Calculated properties

DFT-r2SCAN gives CeNi4B in P6/mmm a maximum local moment m$_{max}$ of 0.36 μ_B, a magnetic polarization J of 0.00 T, an absolute spin polarisation at the Fermi level of 0.0 % and a magnetic energy difference ΔE = E$_{other}$ − E$_{FM}$ (lowest-energy other order) of -2 meV per magnetic atom. DFT-r2SCAN gives beta-gallium oxyhydroxide a magnetization M of 0.00 Bohr magnetons per atom. When HfO2 (P21/c) is measured, the volume is 11.53 Å³/atom (diffraction). DFT-r2SCAN predicts that hafnium oxide in P4$_{2}$/m has a volume per atom of 19.6 A^3/atom. DFT-r2SCAN gives Co3Ni in Pnma a maximum local moment m$_{max}$ of 1.96 μ_B, a magnetic polarization J of 1.69 T, an absolute spin polarisation at the Fermi level of 73 % and a magnetic energy difference ΔE = E$_{other}$ − E$_{FM}$ (lowest-energy other order) of 121 meV per magnetic atom.